According to r2SCAN+U, K₂Cu(SeO₃)₂ (C2/m) has a mean atomic volume of 15 Å^3/atom.
At the r2SCAN level, GdAu2 (I4/mmm) shows a mean atomic volume of 21 Å^3/atom.
At the r2SCAN+rVV10 level, Ca3SnTe4 (Cmmm) shows a mean atomic volume of 32 Å^3/atom.
At the r2SCAN+rVV10 level, P-copper(I) tetrathiomolybdate shows a mean atomic volume of 21 Å^3/atom.
At the r2SCAN level, Mg7Pd2Ga2 (C2/m) shows a mean atomic volume of 18 Å^3/atom.
According to r2SCAN, Ca₄CuGa (I422) has a mean atomic volume of 30 Å^3/atom.
According to r2SCAN, Sr₅Ti₂N₆ (C2/c) has a mean atomic volume of 18 Å^3/atom.
According to r2SCAN, LaMnSiN (P4/nmm) has a mean atomic volume of 16 Å^3/atom.
At the r2SCAN+U level, Ag2Mn(BO3)2 (R-3) shows a mean atomic volume of 11 Å^3/atom.
According to r2SCAN, LaIrPt (Imma) has a mean atomic volume of 19 Å^3/atom.
According to r2SCAN+U, Ba₃Sn₂VO₉ (C2/m) has a mean atomic volume of 14 Å^3/atom.
According to r2SCAN, Ti₃Cr₂Ge₃ (P6₃/mcm) has a mean atomic volume of 15 Å^3/atom.
At the r2SCAN+U level, MgCo4(P2O7)4 (P1) shows a mean atomic volume of 12 Å^3/atom.
At the r2SCAN level, Y₃VPt₁₂ (P4/mmm) shows a mean atomic volume of 17 Å^3/atom.
At the r2SCAN level, CeAg₈Se₆ (R-3) shows a mean atomic volume of 23 Å^3/atom.
At the r2SCAN level, Sm2O3 (P-3m1) shows a mean atomic volume of 15 Å^3/atom. Experiment gives Sm2O3 (C2/m) a volume of 14.97 Å³/atom (diffraction).